First-principles data

Task: estimate the MACE-MPA-0 (machine-learned potential) result for CoCu$_{3}$Sb$_{2}$ (space group P4mm).
Answer: lowest optical phonon at the zone centre (negative if imaginary) 77.10 cm⁻¹

Task: estimate the DFT-r2SCAN result for AlNi$_{2}$ (space group P$\bar{3}$m1) (+3% axial strain in the [11$\bar{2}$0] direction).
Answer: density of states within about 0.2 eV of the Fermi level 0.512 states/eV per atom, energy relative to the unstrained cell 1.318 meV/atom and uniaxial stress, positive in tension 2.307 GPa

Q: What does DFT-r2SCAN give for a sheet of GaSe?
A: The electron affinity is 3.6 eV.

Q: What does DFT-PBE give for TaSiC2 (space group P-4m2)?
A: The density of states within about 0.2 eV of the Fermi level is 0.526 states/eV per atom, the mean Fermi velocity is 4.043 10⁵ m/s, the Drude plasma energy (mean over directions) is 4.604 eV, the Drude plasma energy (in the basal plane) is 4.972 eV, the Drude plasma energy (along c) is 3.762 eV and the resistivity times mean free path, ρλ (mean over directions) is 10.74 10⁻¹⁶ Ω m².

Task: estimate the PET-OMat-S (machine-learned potential) result for double perovskite NbLuBa$_{2}$O$_{6}$.
Answer: volume 15 Å³ per atom

Task: estimate the DFT-r2SCAN result for Al$_{2}$GaSb$_{2}$As (space group P3m1).
Answer: hole mass (harmonic mean over directions) 0.138 m_e

Q: What does PET-OMAD-S (machine-learned potential) give for ZrSi3C2Ge2 (space group Cmm2)?
A: The volume is 16 Å³ per atom.

Q: What does SevenNet-l3i5+D3(BJ) (machine-learned potential) give for AlB7N8 (space group Pmm2) (at 3 GPa)?
A: The volume is 9 Å³ per atom.

Task: estimate the PBEsol+U result for spinel CdCr2S4 (space group Fd-3m) (no spin) (remark: doubtful: it includes the strain energy of another functional's geometry).
Answer: energy relative to the ferromagnetic start 2517 meV per Cr atom

Task: estimate the DFT-PBEsol result for GeSi$_{2}$O$_{6}$ (space group C2).
Answer: volume 13 Å³ per atom

Q: What does DFT (LDA) give for BaSrW2O8 (space group I-4) (+2.25% biaxial strain in the (001) plane)?
A: The volume is 15 Å³ per atom.

Q: What does r²SCAN+D4 give for Al4PAs2Sb (space group R3m)?
A: The hole mass (harmonic mean over directions) is 0.285 m_e.

Q: What does DFT (LDA) give for BaSrRu2O6 (space group Imm2)?
A: The volume is 12 Å³ per atom.

Task: estimate the DFT-PBE result for a sheet of SnVSe$_{4}$ (ε$_{yy}$ = +2%, other strain components zero, y in-plane and ⊥ shortest lattice vector) (remark: doubtful).
Answer: spin polarisation near the Fermi level 49.30 % and largest spin moment on one atom 0.850 μB

Task: estimate the PBE+D3(BJ) result for epsilon-InSe (space group P$\bar{6}$m2) (biaxially strained by +2% in the (0001) plane, cell otherwise fixed).
Answer: mean distance to the nearest neighbour 2.677 Å, shortest distance from In to its first shell of neighbours 2.677 Å and longest distance from In to its first shell of neighbours 2.797 Å

Task: estimate the SCAN result for ordered ZnS$_{0.5}$Se$_{0.5}$ (space group Cm).
Answer: electron effective mass 0.16 electron masses

Task: estimate the WC result for ordered TiGa$_{0.5}$Al$_{0.5}$ (space group Pmm2) (+3% strain along the [100] axis, no transverse cell relaxation).
Answer: theoretical band gap 0.0 eV

Task: estimate the DFT-PBEsol result for VZn$_{4}$N$_{4}$ (space group P$\bar{4}$3m) (P = 10 GPa).
Answer: magnetic moment 0.1 μB per atom

Task: estimate the bond-order (force field) result for ordered CdSe$_{0.75}$Te$_{0.25}$ (space group P3m1) (+1.2% biaxial strain parallel to (0001)).
Answer: energy relative to the unstrained cell 2.131 meV/atom and mean in-plane stress, positive in tension 0.978 GPa

Task: estimate the SevenNet-l3i5 (machine-learned potential) result for Cu2NiPb (space group Fm-3m) (remark: without LO-TO splitting).
Answer: highest zone-center phonon 136 cm⁻¹

Q: What does MACE-MPA-0 (machine-learned potential) give for Cu4SSeTe2 (space group P3m1)?
A: The bulk modulus is 56 GPa.

Q: What does DFT-PBE give for MnFe2Ge (space group R-3m) (+1.5% biaxial strain in the (0001) plane) (remark: doubtful)?
A: The magnetic moment is 0.0 μB per atom.
Measurements on unstrained MnFe2Ge (alloy, P63/mmc) find a saturation moment per atom of 1.275 μB (10 K, SQUID magnetometry up to 5 T).

Task: estimate the DFT-PBEsol result for InRbCs$_{2}$F$_{6}$ (space group Fm$\bar{3}$m) (-3% axial strain in the [111] direction).
Answer: energy relative to the unstrained cell 1.192 meV/atom and uniaxial stress, positive in tension -0.652 GPa

Q: What does PBE+D4 give for wurtzite GaP (-0.5% biaxial strain parallel to (0001))?
A: The hole mass (harmonic mean over directions) is 0.269 m_e, the energy relative to the unstrained cell is 0.719 meV/atom and the mean in-plane stress, positive in tension is -1.034 GPa.
Measurements on unstrained GaP (F-43m) find a hole mass of 0.5 m_e (mean value).